Within GW (G0W0 from HSE06), La2TaNbO8 (C2) (+1.6% biaxial strain in the (100) plane) is found to have a computed VBM–CBM gap of 6.1 eV.
Within rVV10, monoclinic C10H8I2N2Pt (C2/c) is found to have a lowest zone-centre optic mode frequency (negative when imaginary) of 14.44 cm-1.
Within DFT (r2SCAN), MgZnInAl2 (I4mm) is found to have a V/N of 20 Å3/atom.
C2H4N4 (P21/c) (at 0.5 GPa) was studied in CHGNet 0.3.0+D3(BJ) (machine-learned potential), where its V/N equals 10 Å3/atom. Experimentally, C2H4N4 (P21/c) at ambient pressure has a volume of 8.89 Å³/atom (293 K, diffraction).
Within r2SCANh, stillwellite-type lead borophosphate (pressure: 3 GPa) is found to have a computed VBM–CBM gap of 6.0 eV.
Within hybrid DFT (HSE06), B20-type manganese monogermanide (-1% (111) biaxial strain) is found to have a magnetic moment per atom of 1.3 μ_B/atom. In experiments on unstrained MnGe (B20, P213), the saturation moment per atom is 0.95 μB (in a saturating field, 5 K, approximate; field-induced technical saturation above about 13 T, helimagnet, magnetization curves).
Sc4AuAg2Cd (R-3m) (+2% uniaxial strain along [0001]) was studied in PET-OMat-S (machine-learned potential), where its strain energy equals 2.843 meV per atom and its applied uniaxial stress (σ > 0 for tension) equals 2.157 GPa.
Within hybrid DFT (HSE06), triclinic Cd2SiGeP3Sb (P1) is found to have a computed VBM–CBM gap of 1.4 eV.
C10H6Te2 (P-1) was studied in r2SCAN+D3(BJ)-ATM, where its V/N equals 13 Å3/atom. Experimentally, it has a volume of 13.11 Å³/atom (298 K, diffraction).
monoclinic digallium trisulfide (Ga2S3) (Cm) (ε_[001] = +0.8%, uniaxial) was studied in hybrid DFT (HSE06), where its computed Eg^dir equals 2.611 eV. In the lab, unstrained Ga2S3 (Cc) shows a band gap of 3.4 eV.
Ag2HgSiS2Se2 (C2) was studied in SCAN0, where its computed Eg^dir equals 2.177 eV.
La2Cu2O5 (Pbam) (+1.6% biaxial strain in the (100) plane) was studied in r2SCAN+SOC, where its DOS near EF (about ±0.4 eV) equals 0.237 states/eV per atom.
tetragonal AuAlTe2 (I-42d) was studied in DFT (PBEsol) (remark: doubtful: the gap is so narrow that the bands may be inverted), where its directional harmonic mean hole mass ⟨1/mh*⟩⁻¹ equals 0.073 mₑ.
Within hybrid DFT (HSE06), tetragonal ScPb2TaO6 (P4/mbm) (ε_[100] = -1%, uniaxial) is found to have a cell length c of 8.254 angstrom, a ρ of 9.188 g cm⁻³, a mean nearest-neighbour (NN) spacing of 2.096 angstrom, a shortest center-to-vertex distance in the O coordination polyhedron of 1.977 angstrom, a maximum distance from O to its first-shell neighbors of 2.150 angstrom and an average lateral strain of 0.288 %.
Within PET-MAD-S 1.6 (machine-learned potential), tetragonal Sr2Pd3AuBi4 (P-4m2) is found to have a ΔHf of -0.6 eV/atom.
Sr3Fe2SnSe9 (P-3m1) was studied in DFT (r2SCAN), where its DOS near EF (about ±0.4 eV) equals 0.583 states/eV per atom, its spin polarisation near the Fermi level equals -2.02 % and its largest local spin magnetic moment μ_spin equals 2.856 μB.
orthorhombic CsMg3ZnPAs2 (Pmm2) was studied in DFT (r2SCAN), where its directional harmonic mean hole mass ⟨1/mh*⟩⁻¹ equals 0.469 mₑ and its median of the optical transition energies equals 4.414 eV.
orthorhombic RbNaAuBr4 (Pmmm) was studied in MACE-MPA-0 (machine-learned potential), where its V/N equals 36 Å3/atom.
monoclinic Mg3S2Se (Cc) was studied in hybrid DFT (HSE06), where its cell parameter a equals 7.043 angstrom, its unit-cell edge length b equals 12.21 angstrom, its cell length c equals 7.038 angstrom, its ρ equals 2.514 g cm⁻³, its mean nearest-neighbour (NN) spacing equals 2.469 angstrom and its β (conventional cell) equals 109.4 °.
Within DFT (PBEsol), tetragonal SiGe7 (P-4m2) (pressure: 6 GPa) is found to have a V/N of 21 Å3/atom.
hexagonal RbHgCO3F (P-6m2) was studied in DFT (r2SCAN) (remark: doubtful), where its computed VBM–CBM gap equals 0.5 eV.
TiCo2Ni (I-4m2) was studied in DFT (r2SCAN) (remark: doubtful), where its V/N equals 12 Å3/atom.
orthorhombic Ti2CrSi6 (C222) was studied in DFT (r2SCAN), where its ρ equals 4.429 g cm⁻³, its mean nearest-neighbour (NN) spacing equals 2.489 angstrom, its cell parameter a equals 4.599 angstrom, its unit-cell edge length b equals 8.045 angstrom, its cell length c equals 6.409 angstrom and its ⟨d⟩ from the Ti site to its 10 NNs equals 2.622 angstrom.
Within HSE06+D3, rhombohedral carbon bisulfide (CS2) (R-3m) is found to have a bulk modulus of 4 GPa.
CoCu3 (P4/nmm) was studied in HISS, where its magnetic moment per atom equals 0.4 μ_B/atom.
Within hybrid DFT (HSE06), trigonal strontium metatantalate (SrTa2O6) (P-31m) is found to have a CBM effective mass of 1.43 mₑ.
tetragonal CaHfN2 (I4_1/amd) was studied in HSE12s, where its computed VBM–CBM gap equals 1.2 eV.
monoclinic MgSn2Se3 (C2/m) (ordered Immm structure) was studied in GLLB-SC, where its computed VBM–CBM gap equals 0.4 eV.
monoclinic BaMg2Si2O7 (C2/c) (ε_[100] = -1%, uniaxial) was studied in GW (G0W0 from r2SCAN), where its computed Eg^dir equals 7.417 eV.
epsilon-InSe (P-6m2) (+1.2% uniaxial strain along [11-20]) was studied in GW (G0W0 from HSE06), where its computed VBM–CBM gap equals 1.5 eV. When unstrained InSe (P-6m2) is measured, the band gap is 1.31 eV (4 K, near-band-edge photoluminescence peak).
Within EAM (force field), Ni2AgCu2Al5 (C2/m) (+1.2% biaxial strain in the (010) plane) (remark: doubtful: it relaxed to a cell whose proportions differ from the given one's by over 8%) is found to have a strain energy of 1.239 meV per atom and an average in-plane normal stress (+ tensile, − compressive) of 0.988 GPa.
tetragonal ZrNi4S4 (I-42m) was studied in MS1, where its V/N equals 17 Å3/atom.